First-principles data

PET-MAD-S 1.6 (machine-learned potential) gives ordered Sc$_{0.5}$In$_{0.5}$N (#156) (-2% biaxial strain parallel to (0001)) an atomic volume of 14.8 Å3/atom.
DFT (PBEsol) gives white tin (Sn) (at 2 GPa) an atomic volume of 26.0 Å3/atom. Experimentally, Sn (I41/amd) at ambient pressure has a volume of 27.06 Å³/atom (298 K, diffraction).
PBE+D3 predicts that c-BN (+3% (001) biaxial strain, out-of-plane dimension fixed) has an E(ε) − E(0) of 29.68 meV/atom and a mean in-plane stress (negative in compression) of 25.74 GPa.
PET-OMAD-S (machine-learned potential) predicts that ZrGeC2 (P3m1) has a lowest zone-center optical phonon frequency (negative if imaginary) of 106.3 1/cm, a κ$_{l}$,avg (300 K) of 39.27 W m⁻¹ K⁻¹, a κ$_{ph}$(300 K) perpendicular to the c axis of 47.10 W m⁻¹ K⁻¹, a phonon thermal conductivity along the c-axis at room temperature of 23.59 W m⁻¹ K⁻¹ and a directionally averaged lattice thermal conductivity at room temperature without isotope scattering of 45.15 W m⁻¹ K⁻¹.
WC predicts that NbRh$_{2}$Al (#123) has a DOS within ~0.2 eV of E$_{F}$ of 0.544 states/eV per atom and an average Fermi velocity of 5.671 10⁵ m/s.
HSE06@PBE gives hexagonal LiO (+3% (11$\bar{2}$0) biaxial strain, out-of-plane dimension fixed) a calculated direct band gap of 4.256 eV. In experiments on unstrained LiO (P63/mmc), the optical gap is 3.0 eV (powder, 295 K, UV/Vis diffuse reflectance).
DFT (PBEsol) gives delafossite CuAlO2 (R-3m) a lowest zone-center optical phonon frequency (negative if imaginary) of 154.8 1/cm, a ⟨ε$_{∞}$⟩ of 5.652, a κ$_{l}$,avg (300 K) of 59.76 W m⁻¹ K⁻¹, a κ$_{ph}$(300 K) perpendicular to the c axis of 54.71 W m⁻¹ K⁻¹, a directionally averaged lattice thermal conductivity at room temperature without isotope scattering of 60.58 W m⁻¹ K⁻¹ and an orientationally averaged refractive index in the long-wavelength limit of 2.377. Measurements on it find an electronic permittivity of 3.6 (single crystal, along c, refractive index from interference fringes) and a thermal conductivity of 3.5 W/(m K) (delafossite, 298 K, bulk material).
MACE-MPA-0 (machine-learned potential) gives bcc W an atomic volume of 16.0 Å3/atom. In the lab, it shows a volume of 15.85 Å³/atom (298 K, diffraction).
r2SCAN meta-GGA gives Ba$_{2}$GeO$_{4}$ (#139) (using the Ba$_{2}$SnO$_{4}$ cell parameters) a mean nearest-neighbour (NN) spacing of 2.184 Å and a ⟨d⟩ from the Ge site to its 6 NNs of 2.006 Å.
DFT-LDA gives Al$_{3}$PAs$_{2}$ (#156) (remark: doubtful: it includes the strain energy of another functional's geometry) an enthalpy of formation of -0.50 eV/atom.
DFT (PBEsol) gives K4ZnAs2 (R-3m) (-1% biaxial strain in the (0001) plane) an a-axis lattice constant of 5.631 Å, a lattice parameter c of 26.81 Å, a density ρ of 2.515 g/cm³, a mean nearest-neighbour (NN) spacing of 2.891 Å, a d$_{min}$(Zn–first shell) of 2.291 Å and a longest center-to-vertex distance in the Zn coordination polyhedron of 2.291 Å. Experiment gives unstrained K4ZnAs2 (R-3m) a = 5.753, c = 26.866 Å (293 K, diffraction).
DFT (PBEsol) gives zinc-blende Si$_{0.5}$Ge$_{0.5}$ (#216) (-0.5% biaxial strain parallel to (001)) a polycrystalline Poisson's ratio ν (Hill average) of 0.219, a longitudinal wave speed c$_{L}$ in a polycrystal of 6.360 km/s, a transverse elastic wave velocity in the polycrystal of 3.815 km/s and a Debye temperature from elastic constants of 454.7 K.
revPBE gives ordered Mg$_{0.5}$Zn$_{0.5}$S$_{0.5}$Se$_{0.5}$ (#156) a conduction-band effective mass of 0.18 mₑ.
r2SCAN meta-GGA gives zinc-blende CuCl a reciprocal of the direction-averaged inverse hole effective mass of 1.011 mₑ. Experimentally, it has a hole mass of 1.8 m_e (single crystal).
PBE+D3(BJ) gives zinc-blende CdSe an atomic volume of 28.7 Å3/atom. In the lab, CdSe (P63mc) shows a volume of 28.05 Å³/atom (diffraction).
r2SCAN meta-GGA gives LaYO$_{3}$ (#187) a calculated band gap of 2.25 eV.